According to PET-MAD-S 1.6+D3(BJ) (machine-learned potential), BiSAt (P21/m) (+4.5% uniaxial strain along [100]) has a cell volume per atom of 36.0 Å³ per atom.
At the DFT-HSE06 level, Ba5P4 (Cmce) (+3% biaxial strain in the (001) plane, other dimensions held) shows a computed Eg of 1.64 eV.
At the PET-OMAD-S (machine-learned potential) level, Ti3NbPdPt (I4/mmm) shows a maximum zone-centre vibrational frequency of the computational cell of 276.9 cm⁻¹.
At the SG4 level, NaAgLi2ZrO4 (Cm) shows a mean high-frequency relative permittivity of 4.234 and a long-wavelength index of refraction (isotropic average) of 2.058.
At the DFT-PBEsol level, ordered Na2Se0.5S0.5 (Pmmn) ((2+2) SL) shows an electron effective mass of 0.25 m_e.
According to DFT (LDA), Ba3Sc2Cu2O5S2 (I4/mmm) has a cell volume per atom of 15.7 Å³ per atom.
At the DFT-HSE06 level, Sr2Al3 (Fdd2) shows a N(E) within ~0.2 eV of EF of 0.478 states/eV per atom.
At the DFT-r2SCAN level, SrGa2O4 (P21) shows a static dielectric constant of 9.5. Measurements on SrGa2O4 (P21/c) find a static permittivity of 9.2 (ceramic, microwave frequency, sintered at 1275 C).
At the optPBE-vdW level, ordered Si0.5Ge0.5BiSe3 (P31m) shows a directional harmonic mean hole mass ⟨1/mh*⟩⁻¹ of 0.543 m_e and an alloy formation enthalpy from the P-31m parent compounds SiBiSe3 and GeBiSe3 of -0.555 meV atom⁻¹.
At the DFT-PBEsol level, ordered Pd2Ag2Al0.5Ga0.5 (Cmmm) shows an average distance from Ga to its 12 nearest neighbors of 2.674 Å.
According to DFT-r2SCAN, Ag2GeS3 (Cc) (-0.5% (010) biaxial strain) has a computed Eg of 0.91 eV. Experimentally, Ag2GeS3 (Cmc21) has an optical gap of 2.04 eV (extrapolated as for an indirect gap, at an unstated temperature, by diffuse reflectance, on a polycrystalline sample).
According to WC, stannite Ag2ZnSiS4 has a directional harmonic mean hole mass ⟨1/mh*⟩⁻¹ of 1.005 m_e.
According to DFT-r2SCAN, MoAgPt (I4mm) has a N(E) within ~0.2 eV of EF of 0.533 states/eV per atom, an avg. Fermi velocity vF of 5.615 10⁵ m/s, a ħω_p (directional average) of 5.520 eV, an intraband plasma frequency ωp (E ∥ ab) of 5.922 eV, a ρ × λ (directional average) of 10.22 10⁻¹⁶ Ω m² and an in-plane ρλ product of 8.874 10⁻¹⁶ Ω m².
According to MACE-MPA-0 (machine-learned potential), K3Hf2ZrTe6 (Cm) has a formation energy from the elements of -0.93 eV/atom.
At the DFT-HSE06 level, Cs6B2S5O (Pm) (remark: doubtful: it includes the strain energy of another functional's geometry) shows an alloy formation enthalpy from the P63/m parent compounds Cs3BO3 and Cs3BS3 of -1.091 meV atom⁻¹.
According to r2SCAN+D3(BJ), ordered Cs0.5Rb0.5NaSe (P4mm) has a frequency of the lowest Γ-point optical mode (negative values denote imaginary frequencies) of 55.98 cm⁻¹, a mean high-frequency relative permittivity of 3.676, a long-wavelength index of refraction (isotropic average) of 1.917 and a Δn (ne − no) of -0.003.
At the DFT-r2SCAN level, LaCuSb (P63/mmc) (remark: doubtful) shows an electrical resistivity at 300 K of 138.9 μΩ-cm.
According to PET-OMAD-S (machine-learned potential), SnPtO4 (Fdd2) has a B0 of 210 GPa.
According to DFT-r2SCAN, WPd2 (Immm) (+1% (001) biaxial strain) has a maximum first-shell bond length around palladium of 2.789 Å and a strain perpendicular to the (001) plane of -0.682 %.
According to DFT-PBEsol, 2H-ZnSe has an average κL at 300 K of 16.73 W/(m·K), a lattice thermal conductivity perpendicular to the c axis at 300 K of 16.31 W/(m·K), a κL along the c axis at 300 K of 17.57 W/(m·K) and a direction-averaged lattice contribution to the thermal conductivity at 300 K with every element isotopically pure of 17.47 W/(m·K). Measurements on ZnSe (F-43m) find a thermal conductivity of 0.19 W/(cm K), or 19 W/(m K) (300 K, lattice part) and a thermal conductivity of 18 W/(m K) (300 K, CVD material).
At the DFT-PBEsol level, MgLaAg2Al (I-4m2) shows a crystal density of 6.122 g/cm^3, a mean distance to the closest neighbouring atom of 2.817 Å, an a-axis lattice constant of 4.311 Å, a unit cell dimension c of 11.85 Å and a mean bond length between the Ag site and its 5 nearest neighbours of 2.693 Å.
According to DFT-r2SCAN, HfTiSnO6 (P312) (pressure: 1.5 GPa) has a computed Eg (direct) of 3.031 eV.
According to DFT-PBEsol, HfTaN2 (P-3m1) has an a-axis lattice constant of 2.980 Å, a unit cell dimension c of 5.802 Å, a crystal density of 14.42 g/cm^3 and a mean distance to the closest neighbouring atom of 2.237 Å.
At the DFT-r2SCAN level, NaAgGe2H6 (Pm) shows a crystal density of 3.278 g/cm^3, a mean distance to the closest neighbouring atom of 1.720 Å, an a-axis lattice constant of 4.639 Å, a b of 4.927 Å, a unit cell dimension c of 6.256 Å and a β angle of the conventional unit cell of 91.49 degrees.
At the DFT-PBEsol level, NiCr (Pmma) shows a cell volume per atom of 10.7 Å³ per atom.
At the MACE-MPA-0 (machine-learned potential) level, La2AgCu (Fm-3m) shows a formation energy from the elements of -0.19 eV/atom.
At the DFT-r2SCAN level, RbHS (P21/m) shows a shortest S–neighbor distance in the first coordination shell of 1.345 Å and a maximum first-shell bond length around sulfur of 1.345 Å.
At the DFT-r2SCAN level, TiS2 (P4_2/mnm) (remark: without LO-TO splitting) shows a top zone-centre optical mode of 404 cm⁻¹.
At the vdW-DF3-opt2 level, SrAg2AlGe (C2) shows a N(E) within ~0.4 eV of EF of 0.381 states/eV per atom.
At the DFT-PBEsol level, CaLaAuIn (F-43m) shows a cell volume per atom of 26.5 Å³ per atom.
At the DFT-PBEsol level, CdB2GeO6 (R-3) shows a frequency of the lowest Γ-point optical mode (negative values denote imaginary frequencies) of 138.2 cm⁻¹, a mean high-frequency relative permittivity of 3.737, a long-wavelength index of refraction (isotropic average) of 1.933 and a Δn (ne − no) of -0.136.
At the DFT-HSE06 level, Sc3InN4 (Pm-3m) shows a computed Eg of 1.44 eV.